Q: What does r²SCAN give for Ga3NP2 (space group I-4m2) (-1% uniaxial strain along [001])?
A: The average transverse strain is 0.312 %.

Q: What does r²SCAN give for orthorhombic MgCd4S2Se3 (space group Imm2, No. 44) (biaxially strained by -1.5% in the (001) plane)?
A: The energy difference ΔE with respect to the unstrained lattice is 1.721 meV atom⁻¹ and the average in-plane stress (tensile positive) is -0.697 GPa.

Q: What does LDA give for hexagonal Mg3PtGa3Ge2 (space group P-62m, No. 189)?
A: The cell volume per atom is 16.9 Å3/atom.

Task: estimate the GGA-PBEsol result for orthorhombic RbKAuAs (space group Amm2, No. 38) (remark: doubtful).
Answer: average ε∞ 7.291 and direction-averaged n(0) 2.700

Task: estimate the r²SCAN result for trigonal LaCoPoO6 (space group P312, No. 149) (biaxially strained by +3% in the (0001) plane) (remark: without LO-TO splitting).
Answer: top zone-centre optical mode 641 cm-1

Task: estimate the MACE-MPA-0 (machine-learned potential) result for tetragonal Ag2HgGeTe4 (space group I-4, No. 82) (biaxially strained by -0.75% in the (001) plane).
Answer: energy difference ΔE with respect to the unstrained lattice 0.349 meV atom⁻¹ and average in-plane stress (tensile positive) -0.217 GPa

Q: What does GW (G0W0@PBE) give for hexagonal MgZnO2 (space group P-6m2, No. 187) (external pressure of 3 GPa)?
A: The calculated minimum direct band gap is 3.884 eV.
In experiments on MgZnO2 (alloy, P63mc), the band gap is 4.5 eV (film).

Task: estimate the TM result for hexagonal MgZrAg (space group P63/mmc, No. 194).
Answer: formation energy per atom -0.04 eV atom⁻¹

Q: What does BLYP give for rhombohedral NiPtH6 (space group R-3, No. 148)?
A: The average DOS within approximately ±0.2 eV of the Fermi level is 0.153 states/eV per atom.

Q: What does r2SCAN-L give for tetragonal Sr4MgAg (space group P4/mmm, No. 123) (at the lattice parameters of Ca4MgAg)?
A: The average DOS within approximately ±0.2 eV of the Fermi level is 0.938 states/eV per atom.

Task: estimate the GGA-PBEsol result for Mg6SiSn (space group Amm2).
Answer: calculated band gap 0.00 eV

Q: What does r²SCAN give for monoclinic Ca2In3GaTe8 (space group Pm, No. 6) (+3.6% biaxial strain parallel to (010), zero out-of-plane strain)?
A: The energy difference ΔE with respect to the unstrained lattice is 17.34 meV atom⁻¹ and the average in-plane stress (tensile positive) is 1.985 GPa.